Al1 Co1 (No. 25), -1.5% [001] uniaxial strain; GGA-PBE; lattice constant a: 3.130 Å; lattice constant b: 4.006 Å; lattice constant c: 7.788 Å; density: 5.844 g/cm³; mean distance to the nearest neighbour: 2.429 Å; shortest distance from Al to its first shell of neighbours: 2.385 Å; vs experiment: unstrained Al1 Co1 (B2, Pm-3m): density 6.14 g/cm³ (from lattice parameters)
ordered Si$_{0.5}$Ge$_{0.25}$Sn$_{0.25}$ (No. 160), -3.6% biaxial strain parallel to (0001); GGA-PBEsol; lattice constant a: 3.917 Å; lattice constant c: 20.54 Å; density: 4.518 g/cm³; mean distance to the nearest neighbour: 2.418 Å; shortest distance from Sn to its first shell of neighbours: 2.535 Å; longest distance from Sn to its first shell of neighbours: 2.584 Å
Ge1 Si1 Ta1 Ti1 (No. 59), +2.4% biaxial strain parallel to (100); r²SCAN; lattice constant a: 3.527 Å; lattice constant b: 4.744 Å; lattice constant c: 7.702 Å; density: 8.491 g/cm³; mean distance to the nearest neighbour: 2.576 Å; shortest distance from Si to its first shell of neighbours: 2.543 Å
F5 Fe1 Rb3 (No. 127); PBE+U; lattice constant a: 7.560 Å; lattice constant c: 6.613 Å
HfZr3O8 (I-42m), -2% uniaxial strain along [110]; GGA-PBEsol; lattice constant a: 5.043 Å; lattice constant c: 10.36 Å; density: 7.317 g/cm³; mean distance to the nearest neighbour: 2.063 Å; shortest distance from O to its first shell of neighbours: 2.052 Å; longest distance from O to its first shell of neighbours: 2.086 Å
Cl1 N1 Zr1 (No. 166), at p = 4.5 GPa; PBE+D3(BJ); lattice constant a: 3.565 Å; lattice constant c: 26.18 Å; density: 4.864 g/cm³; mean distance to the nearest neighbour: 2.311 Å; shortest distance from N to its first shell of neighbours: 2.108 Å; longest distance from N to its first shell of neighbours: 2.165 Å; vs experiment: Cl1 N1 Zr1 (R-3m) at ambient pressure: a = 3.605, c = 27.672 Å (single crystal, single-crystal X-ray diffraction)
In2 O3 (No. 12); GGA-PBEsol; lattice constant a: 12.12 Å; lattice constant b: 3.314 Å; lattice constant c: 6.864 Å; density: 6.970 g/cm³; mean distance to the nearest neighbour: 2.090 Å; β of the conventional cell: 106.3 °; vs experiment: In2 O3 (Ia-3): density 7.2 g/cm³
Al1 B1 N2 (No. 38), at p = 1 GPa; rVV10; lattice constant a: 6.393 Å; lattice constant b: 2.785 Å; lattice constant c: 15.00 Å; density: 2.455 g/cm³; mean distance to the nearest neighbour: 1.563 Å; shortest distance from N to its first shell of neighbours: 1.386 Å